r²SCAN+rVV10 predicts that K$_3$NaW$_2$O$_8$ (potassium sodium tungsten oxide) [#15] has an incompressibility of 33 GPa. r2SCAN meta-GGA predicts that RbCuTe$_3$ (rubidium copper telluride) [#2] has an incompressibility of 20 GPa. r2SCAN meta-GGA predicts that BaIr2O6 [R3] has an incompressibility of 89 GPa. r2SCAN meta-GGA gives Rb$_2$ZnTe$_2$ (rubidium zinc telluride) [#72] an incompressibility of 18 GPa. r2SCAN meta-GGA gives Mn3Ni12Sb [Im-3m] an incompressibility of 186 GPa. r²SCAN+rVV10 predicts that Ca$_3$Ga$_2$N$_4$ (calcium gallium nitride) [#15] has an incompressibility of 121 GPa. r2SCAN meta-GGA gives ThFe$_3$Al$_2$ intermetallic [#191] an incompressibility of 108 GPa. r²SCAN+rVV10 gives Lu$_2$B$_4$O$_9$ [#2] an incompressibility of 178 GPa. r2SCAN meta-GGA gives CuIn$_{12}$V$_3$O$_{28}$ (copper indium vanadium oxide) [#44] an incompressibility of 168 GPa. r2SCAN meta-GGA predicts that TbNi3Cu2 [P6/mmm, #191] has an incompressibility of 153 GPa. r2SCAN meta-GGA gives TiPd$_7$Pb$_2$ intermetallic [#139] an incompressibility of 132 GPa. r2SCAN meta-GGA predicts that AlZr$_6$N$_4$ (aluminum zirconium nitride) [#194] has an incompressibility of 185 GPa. r²SCAN+rVV10 predicts that ZrGe$_2$O$_6$ [#136] has an incompressibility of 238 GPa. r2SCAN meta-GGA predicts that Hf$_2$NbTl intermetallic [#123] has an incompressibility of 116 GPa. r2SCAN meta-GGA predicts that OsPdAl$_2$ intermetallic [#123] has an incompressibility of 205 GPa. r2SCAN meta-GGA predicts that half-Heusler DyPdBi has an incompressibility of 89 GPa. r²SCAN+rVV10 gives ScHf$_3$Si$_4$ (scandium hafnium silicide) [#6] an incompressibility of 148 GPa. r²SCAN+rVV10 predicts that KYbSe$_2$ (potassium ytterbium selenide) [#166] has an incompressibility of 40 GPa. r²SCAN+rVV10 gives C$_5$N$_4$ [#161] an incompressibility of 11 GPa. Experimentally, it has a bulk modulus of 4.4 GPa (equation of state under compression). r2SCAN meta-GGA gives NaIrO3 [Cmcm] an incompressibility of 112 GPa. r2SCAN meta-GGA predicts that FeNiPt$_2$ intermetallic [#123] has an incompressibility of 232 GPa. DFT (PBEsol) gives pyrite-type FeTe$_2$ [#205] an incompressibility of 115 GPa. r2SCAN meta-GGA predicts that BaSn$_2$P$_2$ (barium tin phosphide) [#166] has an incompressibility of 44 GPa. r²SCAN+rVV10 predicts that Er(OH)Se [#11] has an incompressibility of 75 GPa. r2SCAN meta-GGA predicts that Au$_5$In intermetallic [#155] has an incompressibility of 138 GPa. r²SCAN+U predicts that MnFeSiO$_5$ [#58] has an incompressibility of 119 GPa. r²SCAN+U predicts that Zn2CoTeO6 [R3] has an incompressibility of 163 GPa. r2SCAN meta-GGA gives LiAlSe2 (lithium aluminum selenide) [I-42d, No. 122] an incompressibility of 41 GPa. r2SCAN meta-GGA gives AgCu$_2$SbS$_4$ [#121] an incompressibility of 69 GPa. r2SCAN meta-GGA gives Mo3Al2Si4 [C2] an incompressibility of 200 GPa. r2SCAN meta-GGA predicts that Ti$_3$MoIr intermetallic [#63] has an incompressibility of 179 GPa. r²SCAN+rVV10 predicts that BiSbTe [#62] has an incompressibility of 28 GPa.